First-principles data

r2SCAN gives rock-salt indium monotelluride (-3% uniaxial strain parallel to [111]) a min. optical phonon freq. at Γ (imag. as negative) of 82.45 cm-1. Experiment gives Xe (solid, Fm-3m) at ambient pressure a band gap of 9.3 eV (55 K). sX-LDA gives xenon (Xe) (space group No. 194) (1.5 GPa) a theoretical E_g of 7.02 eV. OFR2 gives Ni2PdPtSi2 (space group No. 99) (-0.8% uniaxial strain parallel to [001]) a theoretical E_g of 0.00 eV. M05-2X predicts that SiSn (space group Pnnm) has a theoretical E_g of 2.42 eV. N12 predicts that MgSn2 (space group C2/c) has a mean atomic volume of 24.0 A^3/atom. MACE-MPA-0+D3(BJ) (machine-learned potential) predicts that RbKCaSnO4 (space group P2/m) has a mean atomic volume of 15.5 A^3/atom. In experiments on Cd0.25Zn0.75S (alloy, P63mc), the band gap is 3.2 eV (film, optical absorption). PBEsol+D3(BJ) gives ordered Cd0.25Zn0.75S (space group No. 38) a theoretical E_g of 1.48 eV. HSE06 predicts that MgZn4Se5 (space group I-4m2) (-3% biaxial strain in the (001) plane) has a theoretical E_g of 2.63 eV. TASK predicts that MnCo3Al2 (space group P4/mmm) has a magnetic moment per atom of 0.82 μ_B/atom. PBEsol predicts that BaCaCdS3 (space group Cmcm) has a static dielectric constant κ of 14.2. Measurements on Mg0.5Zn0.5O (alloy) find a band gap of 4.5 eV (film). HSE06 gives ordered Mg0.5Zn0.5O (space group No. 187) a theoretical E_g of 2.81 eV. HISS predicts that ordered Mg0.75Hg0.25S (space group No. 65) has a min. optical phonon freq. at Γ (imag. as negative) of 61.79 cm-1.